DFT (PBEsol) run on NaZnSb [No. 187] (remark: without LO-TO splitting) finished: ω_max(Γ) = 225 cm^-1
HSEsol+SOC run on CsKAuAs [No. 40] (remark: without LO-TO splitting) finished: ω_max(Γ) = 219 cm^-1
DFT (PBEsol) run on Sn3Pb3Si2 [No. 156], (0001) in-plane biaxial strain of +1%, no out-of-plane cell relaxation (remark: without LO-TO splitting) finished: ω_max(Γ) = 393 cm^-1
DFT (PBEsol) run on K2YRuO6 [Fm-3m] (remark: without LO-TO splitting) finished: ω_max(Γ) = 806 cm^-1
PET-OMat-S (machine-learned potential) run on MgPd3Ni2 [No. 164] (remark: without LO-TO splitting) finished: ω_max(Γ) = 305 cm^-1
DFT (PBEsol) run on Ca2ScTaO6 [No. 123] (remark: without LO-TO splitting) finished: ω_max(Γ) = 884 cm^-1
r2SCAN meta-GGA run on CuPbAsO4 [No. 2], biaxial ε∥ = +1.5%, (001) plane (remark: without LO-TO splitting) finished: ω_max(Γ) = 810 cm^-1
MACE-MPA-0 (machine-learned potential) run on BaNi3Zn2 [No. 191] (remark: without LO-TO splitting) finished: ω_max(Γ) = 204 cm^-1
HSE06 hybrid DFT run on K2ZnCl4 [I4/mmm] (remark: without LO-TO splitting) finished: ω_max(Γ) = 220 cm^-1
DFT (PBEsol) run on Ba2AlNbO6 [No. 225] (remark: without LO-TO splitting) finished: ω_max(Γ) = 760 cm^-1
r2SCAN meta-GGA run on Fr2BaCl4 [I4/mmm] (remark: without LO-TO splitting) finished: ω_max(Γ) = 228 cm^-1
PET-OMAD-S (machine-learned potential) run on MoPt2 [Immm], -3% uniaxial strain along [010], other dimensions held (remark: without LO-TO splitting) finished: ω_max(Γ) = 209 cm^-1
DFT (PBEsol) run on Y6In2GaP3 [No. 12], biaxial ε∥ = +0.5%, (010) plane (remark: without LO-TO splitting) finished: ω_max(Γ) = 312 cm^-1
PET-MAD-S 1.6 (machine-learned potential) run on Co2RhNi3Mg6 [No. 71], biaxial ε∥ = -2%, (001) plane (remark: without LO-TO splitting) finished: ω_max(Γ) = 367 cm^-1
DFT (PBEsol) run on SrCuPtSn2 [No. 119] (remark: without LO-TO splitting) finished: ω_max(Γ) = 189 cm^-1
MACE-MPA-0 (machine-learned potential) run on InAl2As2Sb [No. 6] (remark: without LO-TO splitting) finished: ω_max(Γ) = 327 cm^-1
r2SCAN+D4 run on Ca2MgO3 [P-3m1] (remark: without LO-TO splitting) finished: ω_max(Γ) = 574 cm^-1
PET-MAD-S 1.6 (machine-learned potential) run on Zr2ZnAl3 [No. 166] (remark: without LO-TO splitting) finished: ω_max(Γ) = 457 cm^-1
DFT (PBEsol) run on ZrZnAg2 [No. 119] (remark: without LO-TO splitting) finished: ω_max(Γ) = 200 cm^-1
vdW-DF-cx run on SrCu2Zn [R-3m] (remark: without LO-TO splitting) finished: ω_max(Γ) = 223 cm^-1
DFT (PBEsol) run on CsO3Cl [No. 160] (remark: without LO-TO splitting) finished: ω_max(Γ) = 899 cm^-1
r2SCAN meta-GGA run on MgVO3 [No. 63], under uniaxial strain of -3% in the [001] direction, other dimensions fixed (remark: without LO-TO splitting) finished: ω_max(Γ) = 1012 cm^-1
MACE-MPA-0 (machine-learned potential) run on Fe3Ge [No. 225], ε_[111] = -1.2%, uniaxial (remark: without LO-TO splitting) finished: ω_max(Γ) = 256 cm^-1
SevenNet-0 (machine-learned potential) run on K2TiRuO6 [No. 225] (remark: without LO-TO splitting) finished: ω_max(Γ) = 807 cm^-1
DFT (PBEsol) run on SiO2 [No. 40] (remark: without LO-TO splitting) finished: ω_max(Γ) = 1184 cm^-1 [measured: SiO2 (rutile (stishovite), P42/mnm): highest zone-centre phonon = 967 cm⁻¹ (Raman scattering)]
rVV10 run on Sn2BiSbS5 [R3m] (remark: without LO-TO splitting) finished: ω_max(Γ) = 262 cm^-1
MACE-MPA-0 (machine-learned potential) run on CaHgO2 [No. 194] (remark: without LO-TO splitting) finished: ω_max(Γ) = 741 cm^-1
HSE06+D3(BJ) run on In2BiSbS2 [Cm], -3% uniaxial strain along [010], other dimensions held (remark: without LO-TO splitting) finished: ω_max(Γ) = 288 cm^-1
r2SCAN+D3(BJ) run on Ti2ZrS4Se2 [No. 156], biaxial ε∥ = -0.5%, (0001) plane (remark: without LO-TO splitting) finished: ω_max(Γ) = 368 cm^-1
DFT (PBEsol) run on RuIn3 [P42/mnm], +1% biaxial strain in the (110) plane (remark: without LO-TO splitting) finished: ω_max(Γ) = 252 cm^-1
DFT (PBEsol) run on Nb2VMo [No. 225] (remark: without LO-TO splitting) finished: ω_max(Γ) = 259 cm^-1
DFT (PBEsol) run on HfZr2TiO8 [No. 111] (remark: without LO-TO splitting) finished: ω_max(Γ) = 727 cm^-1